Simulation summary

rock-salt cadmium sulfide (space group #225) by DFT (r2SCAN) -> volume 20.3 Å³ per atom; vs expt.: CdS (F-43m): volume 24.81 Å³/atom (diffraction)
Sc₂SnSe (space group #166) by DFT-PBEsol -> bulk modulus 78 GPa
Ag2La3In (space group P4/mmm) by SevenNet-0 (machine-learned potential) -> lowest optical phonon at the zone centre (negative if imaginary) 32.29 cm⁻¹
CO₂ (carbon dioxide) (space group #136), pressure: 6 GPa by HSE06+D3 -> volume 11.1 Å³ per atom; vs expt.: CO2 (Pa-3) at ambient pressure: volume 14.82 Å³/atom (150 K, diffraction)
BaSn₂ (space group #227) by LAK -> formation energy -0.41 eV per atom
Pb₃SrO₄ (space group #65) by MACE-MPA-0 (machine-learned potential) -> formation energy -1.53 eV per atom
La₂Cu₂GeAl (space group #187) by SG4 -> volume 21.9 Å³ per atom
W₃Al (space group #223) by DFT (LDA) -> formation energy -0.09 eV per atom
Hf₂MoN (space group #71) by DFT (r2SCAN) -> formation energy -0.69 eV per atom
HfTaMo₂ (space group #225) by DFT (LDA) -> density of states within about 0.2 eV of the Fermi level 1.087 states/eV per atom, mean Fermi velocity 5.613 10⁵ m/s
Li5HBr3F (space group Cm) by hybrid DFT (HSE06) -> volume 19.2 Å³ per atom
BaCaAg₂P₂ (space group #164) by HLE17 -> hole mass (harmonic mean over directions) 0.151 m_e
BaBi₂ZrO₆ (space group #148), pressure: 4.5 GPa by DFT (r2SCAN) -> lattice constant a 6.322 Å, lattice constant c 14.31 Å, density 7.468 g/cm³, mean distance to the nearest neighbour 2.187 Å, shortest distance from O to its first shell of neighbours 2.096 Å, longest distance from O to its first shell of neighbours 2.096 Å
W₂IrNi (space group #25) by optB88-vdW -> density of states within about 0.2 eV of the Fermi level 0.672 states/eV per atom, mean Fermi velocity 4.271 10⁵ m/s
MgZn₄SSe₄ (space group #119), +2% uniaxial strain parallel to [001] by DFT (LDA) -> calculated smallest direct gap 1.625 eV
BaSrGe₄As₄ (space group #10) by vdW-DF3-opt1 -> bulk modulus 51 GPa